Simulation summary

| Compound | Space group | System | experiment | Method | Calculated band-gap energy [eV] |
|---|---|---|---|---|---|
| AlSb | - | under biaxial strain of +3% in the (111) plane | unstrained AlSb (F-43m): band gap = 1.6 eV | HSE06@PBE | 1.17 |
| La$_2$YLuO$_6$ | P3m1 | +1.5% [11$\bar{2}$0] uniaxial strain | - | hybrid DFT (HSE06) | 5.04 |
| ordered CdS$_{0.2}$Te$_{0.8}$ | R3m | +0.8% [11$\bar{2}$0] uniaxial strain | - | vdW-DF-C09 | 0.31 |
| ordered PtGe$_{0.125}$Si$_{0.875}$ | Pm | under +1.5% shear between [100] and [001] | - | DFT (PBE) | 0.00 |
| Mo$_3$S$_5$Se | - | freestanding sheet | - | DFT (PBE) | 1.77 |
| TaNbW2Se8 | Pmm2 | -1.2% biaxial strain in the (010) plane | - | r2SCAN+D3(BJ) | 0.00 |
| ordered Ta$_{0.5}$Nb$_{0.5}$C | P$\bar{6}$ | under biaxial strain of -1% in the (10$\bar{1}$0) plane | - | DFT (PBE) | 0.00 |
| rutile TiO$_2$ | P4$_2$/mnm | +1.2% [001] uniaxial strain | unstrained TiO2 (rutile, P42/mnm): band gap = 3.05 eV (approximate) | GW (G0W0@PBE) | 2.95 |
| LuGa2AlO6 | R3 | - | - | hybrid DFT (HSE06) | 5.01 |
| WSeTe | P-6m2 | - | - | r2SCAN+D3(BJ) | 0.62 |
| WIrO$_4$ | Pmmm | +0.5% [100] uniaxial strain | - | DFT (PBE) | 0.00 |
| Sn7Si | P3m1 | - | - | DFT (PBE) | 0.00 |
| CoB | Pnma | under biaxial strain of -0.75% in the (001) plane | unstrained CoB (Pnma): band gap = 0 eV (a metal, no gap) | DFT (PBEsol) | 0.00 |
| ordered W$_{0.5}$Mo$_{0.5}$S$_2$ | - | freestanding sheet, uniaxial ΔL/L$_0$ = +3% along the in-plane direction orthogonal to a shortest lattice vector | - | HSE06@PBE | 2.22 |
| Ba2ZrS4 | I4/mmm | - | - | HSE06@PBE | 1.72 |
| NaReO$_4$ | I4$_1$/amd | - | - | vdW-DF | 3.81 |